{"compound": "Cd2Ge2AsP3", "space_group": "C2", "method": "HSE06", "calculated least direct gap [eV]": 1.35, "calculated band gap with spin-orbit coupling [eV]": 1.33}
{"compound": "monoclinic LaVO₄", "method": "HSE06", "calculated least direct gap [eV]": 5.37, "density [g/cm³]": 5.05, "energy above competing phases [meV/atom]": 27}
{"compound": "WSeS", "space_group": "Cm", "method": "HSE06", "calculated least direct gap [eV]": 2.11, "calculated band gap with spin-orbit coupling [eV]": 1.60, "experimental value": "WSeS (P3m1): optical gap = 1.9 eV (film, 1 layer, 0 K, photoluminescence); WSeS (alloy, P63/mmc): optical gap = 1.77 eV (1 layer, micro-photoluminescence peak)"}
{"compound": "Sr2Mg2As2S", "space_group": "R-3m", "method": "HSE06", "calculated least direct gap [eV]": 2.78}
{"compound": "triclinic K₂BiS₂", "space_group": "P-1", "method": "HSE06", "calculated least direct gap [eV]": 2.12}
{"compound": "monoclinic ScZr₃N₅", "space_group": "Cm", "method": "r²SCAN", "calculated least direct gap [eV]": 1.34}
{"compound": "hexagonal LiSrYbAlSbSe₂", "space_group": "P6₃/mmc", "method": "HSE06", "calculated least direct gap [eV]": 1.87, "calculated band gap with spin-orbit coupling [eV]": 1.17}
{"compound": "tetragonal Th₃AsN₃", "space_group": "P4₂/mnm", "method": "r2SCANh", "calculated least direct gap [eV]": 1.79, "calculated band gap with spin-orbit coupling [eV]": 1.75, "density [g/cm³]": 9.31, "energy above competing phases [meV/atom]": -13}
{"compound": "orthorhombic BiAuO₂", "space_group": "Immm", "method": "r2SCANh", "calculated least direct gap [eV]": 1.09, "density [g/cm³]": 10.22}
{"compound": "triclinic ZnInAl₂AsSe₄", "space_group": "P1", "method": "HSE06", "calculated least direct gap [eV]": 2.67, "calculated band gap with spin-orbit coupling [eV]": 2.56}
{"compound": "monoclinic Li₂BaBi₄O₁₂", "space_group": "C2/m", "method": "HSE06", "calculated least direct gap [eV]": 2.81, "calculated band gap with spin-orbit coupling [eV]": 2.70}
{"compound": "orthorhombic K₂TiAs₂", "space_group": "Ibam", "method": "HSE06", "calculated least direct gap [eV]": 0.93, "calculated band gap with spin-orbit coupling [eV]": 0.93}